First-principles data

| crystal | space group | system | theory | remark | result | experimental value |
|---|---|---|---|---|---|---|
| cubic Cd2MoSiO6 | #225 | - | MACE-MPA-0 (machine-learned potential) | without LO-TO splitting | ω_max(Γ) 828 1/cm | - |
| TaVWN3 | Amm2 | -2.4% uniaxial strain along [001] | DFT (r2SCAN) | - | cell parameter a 2.819 angstrom; b-axis length 2.881 angstrom; c 14.45 angstrom; crystal density 12.96 g cm⁻³; mean NN distance 2.134 angstrom; shortest bond length from Ta to its first coordination sphere 2.137 angstrom | - |
| trigonal SbTaC2 | #156 | - | PET-MAD-S 1.6 (machine-learned potential) | - | volume 17.0 Å³ per atom | - |
| Hf3ZrS8 | C2/m | +3% uniaxial strain along [001] | PBE+D3(BJ) | - | volume 22.0 Å³ per atom | - |
| trigonal CoPt2Ni | #156 | -3% biaxial strain parallel to (0001) | DFT (PBEsol) | - | volume 12.6 Å³ per atom | - |
| orthorhombic ScNbO4 | #65 | shear strain of +3.6% between the [100] and [001] directions | AM05 | - | theoretical direct gap Eg,dir 2.036 eV | unstrained ScNbO4 (monoclinic wolframite-type, P2/c): band gap 4.8 eV (powder, UV-vis diffuse reflectance) |
| rhombohedral Sn2GePb2 | #160 | - | DFT (PBE) | - | crystal density 6.528 g cm⁻³; mean NN distance 2.818 angstrom; cell parameter a 4.685 angstrom; c 58.15 angstrom; mean bond length between the Pb site and its 4 nearest neighbours 2.923 angstrom | - |
| tetragonal Co3Pt2Ni3 | #115 | +2% (001) biaxial strain, out-of-plane dimension fixed | DFT (PBEsol) | doubtful | ΔE vs. the undeformed cell 13.82 meV per atom | - |
| tetragonal BaSrHf2O6 | #123 | uniaxial strain ε = +2.4% along [001] | PBE0@PBE | - | theoretical bandgap energy 6.06 eV | - |
| Sc2Ge2Te5 | P-3m1 | +1.5% biaxial strain in the (0001) plane | TASK | - | theoretical direct gap Eg,dir 0.801 eV | - |
| rhombohedral LaAlO3 | #167 | +2.4% uniaxial deformation along [1-100], cell otherwise fixed | HSE06@PBE | - | theoretical direct gap Eg,dir 5.610 eV | unstrained LaAlO3 (R-3c): band gap 5.6 eV (single crystal, optical measurement) |
| hexagonal SnSe | #194 | - | rev-vdW-DF2 | - | crystal density 5.929 g cm⁻³; mean NN distance 3.034 angstrom; cell parameter a 4.123 angstrom; c 7.522 angstrom; shortest Sn nearest-neighbor distance 3.034 angstrom | SnSe (orthorhombic, Pnma): density 6.18 g/cm³ |
| MnPt | P4/mmm | +1% biaxial strain in the (001) plane | DFT (PBEsol) | doubtful: the run may have ended in a false, metastable or unconverged electronic or spin state | εzz (z normal to the (001) plane) -1.066 % | - |
| cubic SiSe2 | #205 | - | PET-OMat-S (machine-learned potential) | doubtful: it includes the strain energy of another functional's geometry | E_f 0.03 eV per atom | SiSe2 (phase not stated): formation enthalpy -177.6 kJ/mol (single crystal, 298.15 K, fluorine combustion calorimetry) |
| trigonal W2NbCrN4 | #156 | +1% biaxial strain parallel to (0001) | PET-OMat-S (machine-learned potential) | - | ΔE vs. the undeformed cell 3.986 meV per atom; ⟨σ∥⟩ (tension positive) 6.200 GPa | - |
| L12 Ni3Mn | #221 | - | AM05 | - | elastic constant C44 151.3 GPa; maximum local spin moment 3.026 μ_B; VRH Poisson's ratio 0.273; longitudinal acoustic velocity (polycrystalline average) 6.209 km s⁻¹; speed of sound (shear waves, polycrystal) 3.470 km s⁻¹; Debye temperature from elastic constants 521.5 K | ordered moment 3.15 μB (for Mn, atomically ordered alloy, approximate value) |